- monoclinic Sr4BeCdP2As2 (space group Pm): DFT-PBEsol lowest Γ-point phonon frequency excluding acoustic modes (imaginary reported as negative) 45.28 cm^-1
- 3R-MoS<sub>2</sub> (space group R3m), under uniaxial strain of +3% in the [11-20] direction, other dimensions fixed: HSE06+D3(BJ) calculated energy gap 1.2 eV
- Ti<sub>4</sub>CN<sub>3</sub> (space group I4/mmm): DFT-r2SCAN volume 10 Å³/atom
- CdSiN<sub>2</sub> (space group I-42d), at 8 GPa: DFT-PBEsol (remark: without LO-TO splitting) maximum zone-center phonon frequency (no LO-TO splitting) 939 cm^-1
- MgCdPd3Si (space group R3m): DFT (LDA) (remark: doubtful: it includes the strain energy of another functional's geometry) formation energy -0.6 eV/atom
- MgLaPtGe<sub>2</sub> (space group I-4m2): PET-OMat-S (machine-learned potential) C<sub>44</sub> 53.93 GPa, Poisson's ratio ν<sub>H</sub> in the Hill approximation 0.272, longitudinal wave velocity of the polycrystalline aggregate 4.336 km/s, speed of sound (shear waves, polycrystal) 2.428 km/s, Debye temperature Θ<sub>D</sub> from the average sound velocity 294.5 K
- BiCuO4 (space group Cmmm), -1% biaxial strain in the (001) plane: DFT-r2SCAN lattice parameter a 6.450 Å, lattice parameter b 6.470 Å, unit cell dimension c 3.314 Å, calculated density 8.082 g/cm^3, mean NN distance 1.956 Å, minimum first-shell distance around O 1.872 Å
- Mo<sub>4</sub>W<sub>3</sub>Al (space group Pmmm): MACE-MPA-0 (machine-learned potential) (remark: without LO-TO splitting) maximum zone-center phonon frequency (no LO-TO splitting) 293 cm^-1
- TaTi<sub>2</sub>C (space group P6<sub>3</sub>/mmc): OFR2 (remark: doubtful: it includes the strain energy of another functional's geometry) formation energy -0.5 eV/atom
- V<sub>2</sub>CN (space group P-6m2): DFT-r2SCAN (remark: without LO-TO splitting) maximum zone-center phonon frequency (no LO-TO splitting) 705 cm^-1
- SiO2 (space group P21/c), -1.5% biaxial strain in the (100) plane: r2SCAN+D4 one-third of the trace of the high-frequency dielectric tensor 2.201, isotropically averaged refractive index n(λ → ∞) 1.483 [measured: unstrained SiO2 (amorphous): refractive index = 1.46 (infrared); unstrained SiO2 (phase not stated): electronic permittivity = 2.3 (from n squared)]
- Sr<sub>2</sub>HfO<sub>4</sub> (space group Pbam), (001) in-plane biaxial strain of +3%: DFT-r2SCAN volume 16 Å³/atom
- BaYF5 (space group P4/mmm), -2.25% biaxial strain in the (001) plane, other dimensions held: DFT-PBEsol static ε<sub>r</sub> 11
- ZrTa<sub>2</sub>VSi<sub>2</sub> (space group Cm): DFT-PBEsol electron-phonon resistivity at 300 K 43 uOhm cm
- CuAuIn<sub>2</sub> (space group P4/mmm), at 10 GPa: r2SCAN-L volume 18 Å³/atom
- Au<sub>3</sub>In (space group Pmmn), (001) in-plane biaxial strain of -0.75%: DFT-r2SCAN volume 18 Å³/atom [measured: unstrained Au3In (Pmmn): volume = 17.98 Å³/atom (diffraction)]